Simulation summary

PBE gives Co7Zn5B3 in Pmma a volume per atom of 10.4 Å^3/atom. MACE-MPA-0 (machine-learned potential) gives NaPdGa6 in P4/mmm a volume per atom of 19.9 Å^3/atom. PBEsol predicts that ordered Sn0.4375Si0.5625 in R3m ((0001) biaxial strain, ε = -1.5%) has a volume per atom of 25.4 Å^3/atom. LDA gives omega-titanium a volume per atom of 15.9 Å^3/atom. Experiment gives Ti (P63/mmc) a volume of 17.66 Å³/atom (diffraction). PBEsol predicts that FeCoCdPb in P4mm has a volume per atom of 16.2 Å^3/atom. PET-OMat-S (machine-learned potential) gives TaVS5 in Pm (under an applied pressure of 3 GPa) a volume per atom of 20.2 Å^3/atom. r2SCAN predicts that ordered Hf0.5Ti0.5S2 in Cmmm has a volume per atom of 21.1 Å^3/atom. SevenNet-l3i5 (machine-learned potential) gives anatase hafnium(IV) oxide in I4_1/amd a volume per atom of 14.2 Å^3/atom. Experiment gives HfO2 (P21/c) a volume of 11.53 Å³/atom (diffraction). GFN1-xTB (tight binding) predicts that C7Si in P3m1 has a volume per atom of 6.8 Å^3/atom. r2SCAN gives tetragonal germanium(IV) oxide a volume per atom of 9.4 Å^3/atom. As measured, it has a volume of 9.22 Å³/atom (diffraction). PBE predicts that Cd3ZnSSe3 in Cm has a volume per atom of 27.5 Å^3/atom. PBEsol predicts that ordered GaP0.6As0.4 in R3m (uniaxial strain ∥ [0001]: +1%) has a volume per atom of 21.2 Å^3/atom. r2SCAN predicts that Na4CuPdF8 in P-1 ((001) biaxial strain, ε = -1.2%) has a volume per atom of 12.4 Å^3/atom. r2SCAN+D3(BJ) gives CsCl-type caesium bromide (under an applied pressure of 6 GPa) a volume per atom of 32.0 Å^3/atom. SevenNet-0+D3(BJ) (machine-learned potential) predicts that MgSiN2 (magnesium silicon nitride) in P3m1 (under an applied pressure of 12 GPa) has a volume per atom of 10.2 Å^3/atom. PET-OMAD-S+D3(BJ) (machine-learned potential) predicts that ordered GaTe0.25Se0.75 in P3m1 (uniaxial strain ∥ [1-100]: -0.75%) has a volume per atom of 24.0 Å^3/atom. PBEsol gives EuGaO3 in C2/m (uniaxial strain ∥ [100]: +1.6%) a volume per atom of 13.8 Å^3/atom. PET-OMat-S (machine-learned potential) predicts that ordered RuGe0.5Si0.5 in P2_1 has a volume per atom of 14.0 Å^3/atom. PET-MAD-S 1.6 (machine-learned potential) predicts that InAlNSb in P3m1 has a volume per atom of 21.6 Å^3/atom. PBE+U gives Pb2HfTiO6 in R3m a volume per atom of 13.7 Å^3/atom. LAK gives rock-salt vanadium monohydride in Fm-3m a volume per atom of 7.8 Å^3/atom. PBE gives KCu4As2 in R-3m a volume per atom of 18.5 Å^3/atom. SevenNet-l3i5 (machine-learned potential) predicts that L12 CoNi3 in Pm-3m has a volume per atom of 10.8 Å^3/atom. PET-OMAD-S (machine-learned potential) predicts that SnGe in Imm2 (+2.4% uniaxial strain along [010]) has a volume per atom of 28.8 Å^3/atom.